| Crystal | Symmetry | Case | Functional | Calculated E$_g$ (direct) [eV] | expt. |
|---|---|---|---|---|---|
| CaGe$_3$S$_4$ | Pm | +2.4% biaxial strain in the (010) plane | BEEF-vdW | 0.879 | - |
| PbCdBr2I2 | C2/m | - | evGW0@r²SCAN | 4.189 | - |
| K$_4$GaBr$_5$ | I4 | +2% biaxial strain in the (001) plane | HSE06 | 4.430 | - |
| K$_2$ThCu$_2$S$_4$ | C2/m | +1% biaxial strain in the (100) plane | HSE06 | 2.047 | unstrained K2ThCu2S4 (C2/m): optical gap = 2.17 eV (at an unstated temperature, by optical spectroscopy) |
| brownmillerite-type Sr$_2$In$_2$O$_5$ | - | +1.2% biaxial strain in the (100) plane | LDA | 0.961 | - |
| InGa$_2$BP$_4$ | R3m | - | evGW0@r²SCAN | 0.968 | - |
| ZnCd4SeTe4 | Imm2 | - | LDA | 0.367 | - |
| SiF$_4$ (tetrafluorosilane) | I$\bar{4}$3m | at 6 GPa | TASK | 12.19 | - |